compound, space group, system, theory, remark, result, experimental value
NbPtCu4, F-43m, "+1.6% biaxial strain in the (110) plane, other dimensions held", MACE-MPA-0 (machine-learned potential), -, "energy relative to the unstrained cell 8.639 meV/atom; mean in-plane stress, positive in tension 6.264 GPa", -
BaCaHg2Al2, P-3m1, -, SevenNet-l3i5 (machine-learned potential), -, lowest optical phonon at the zone centre (negative if imaginary) 44.19 cm⁻¹, -
LuScSe2, R3m, -, DFT (PBEsol), -, density of states within about 0.2 eV of the Fermi level 0.347 states/eV per atom; mean Fermi velocity 3.193 10⁵ m/s; shear modulus (Hill average) 51.26 GPa; Young's modulus (Hill average) 129.4 GPa; elastic constant C11 145.8 GPa; elastic constant C12 50.28 GPa, -
Hf2S3Se, Pm, under biaxial strain of -0.75% in the (100) plane, HSE06+D3, -, longest distance from Hf to its first shell of neighbours 2.653 Å; strain normal to the (100) plane 0.280 %, -
Ag2ZnSiSe3S, Pmn21, -, PET-OMat-S+D3(BJ) (machine-learned potential), -, bulk modulus 59 GPa, -
B2 CoAl, Pm-3m, +1% biaxial strain in the (111) plane, HSE06 hybrid DFT, -, computed band gap 0.00 eV, "unstrained CoAl (Pm-3m): band gap 0 eV (metallic, no gap)"
LiNa2BiCl6, R3, -, DFT (PBEsol), doubtful, hole mass (harmonic mean over directions) 3.007 m_e, -
tetragonal platinum(II) sulfide, -, -, rev-vdW-DF2, without LO-TO splitting, highest zone-center phonon 463 cm⁻¹, -
monoclinic arsenic telluride, -, uniaxial strain ε = -3% along [001], DFT-LDA, -, volume 26.2 Å³ per atom, "unstrained As2Te3 (C2/m): volume 28.35 Å³/atom (300 K, diffraction)"
NbNi, Pmma, -, HSE06 hybrid DFT, without LO-TO splitting, highest zone-center phonon 250 cm⁻¹, -
TaNb5AsP5, Imm2, -, r2SCAN meta-GGA, -, formation energy -1.04 eV per atom, -
IrSF, P3m1, external pressure of 6 GPa, GW (G₀W₀@r2SCAN), -, computed band gap 2.09 eV, -
Mg2ZnCd3S2Se4, P1, -, r2SCAN meta-GGA, -, formation energy -1.05 eV per atom, -
Ti2CAs, R-3m, -, DFT-LDA, -, volume 12.8 Å³ per atom, -
BaAuSn, P-6m2, -, r2SCAN meta-GGA, -, lattice constant a 4.827 Å; lattice constant c 4.670 Å; density 7.984 g/cm³; mean distance to the nearest neighbour 3.070 Å, -
RuPdGa2, P4/mmm, -, DFT (PBEsol), -, bulk modulus 198 GPa, -
D022 TaPd3, -, under biaxial strain of +1.5% in the (001) plane, r2SCAN meta-GGA, without LO-TO splitting, highest zone-center phonon 202 cm⁻¹, -
Ga3Al3TeSe2S3, P31m, "under biaxial strain of +2% in the (0001) plane, other dimensions fixed", PET-OMat-S+D3(BJ) (machine-learned potential), -, lowest optical phonon at the zone centre (negative if imaginary) 63.16 cm⁻¹, -
BaSrPdMg, R3m, -, r2SCAN meta-GGA, -, "density of states within about 0.2 eV of the Fermi level 0.721 states/eV per atom; Drude plasma energy (mean over directions) 2.737 eV; Drude plasma energy (in the basal plane) 2.708 eV; Drude plasma energy (along c) 2.795 eV; resistivity times mean free path, ρλ (mean over directions) 31.07 10⁻¹⁶ Ω m²; resistivity times mean free path, ρλ (in the basal plane) 30.96 10⁻¹⁶ Ω m²", -
W2CoNi, Pmm2, -, DFT (PBEsol), -, bulk modulus 298 GPa, -
HfTaN2, P63/mmc, -, PBEsol+SOC, doubtful, density of states within about 0.2 eV of the Fermi level 0.425 states/eV per atom, -
HfMoS3Te, P3m1, external pressure of 4 GPa, rev-vdW-DF2, -, density of states within about 0.2 eV of the Fermi level 0.684 states/eV per atom, -
AgAuAlGaSe4, I-4, -, HISS+SOC, doubtful: the cell and its end members may not have kept one structure, energy of mixing from AgAuGa2Se4 and AgAuAl2Se4 in the I-4 structure 1.210 meV/atom, -
SrPdAu4, F-43m, -, HSE06 hybrid DFT, -, computed band gap 0.00 eV, -
NaGaAs, C2/m, -, r2SCAN meta-GGA, without LO-TO splitting, highest zone-center phonon 263 cm⁻¹, -
V2CdCl6, C2/m, -, rVV10, not the ground state, formation energy -1.33 eV per atom, -
YSeH, P6_3/mmc, -, HSE06 hybrid DFT, -, computed band gap 2.75 eV, -
Y2In2AlN5, R-3m, -, DFT (PBEsol), without LO-TO splitting, highest zone-center phonon 622 cm⁻¹, -
AuAlS2, I-42d, -, DFT-LDA, -, volume 20.0 Å³ per atom, -
WTi3, Cmmm, -, HSE06 hybrid DFT, -, formation energy 0.14 eV per atom, -
Nb7Pt, I4/mmm, -, DFT (PBEsol), -, lowest optical phonon at the zone centre (negative if imaginary) 112.0 cm⁻¹, -
TaMo7, P4/mmm, -, HSE06 hybrid DFT, -, density of states within about 0.2 eV of the Fermi level 0.449 states/eV per atom; shear modulus (Hill average) 133.9 GPa; Young's modulus (Hill average) 346.4 GPa; elastic constant C11 443.4 GPa; elastic constant C12 227.9 GPa; elastic constant C13 164.1 GPa, -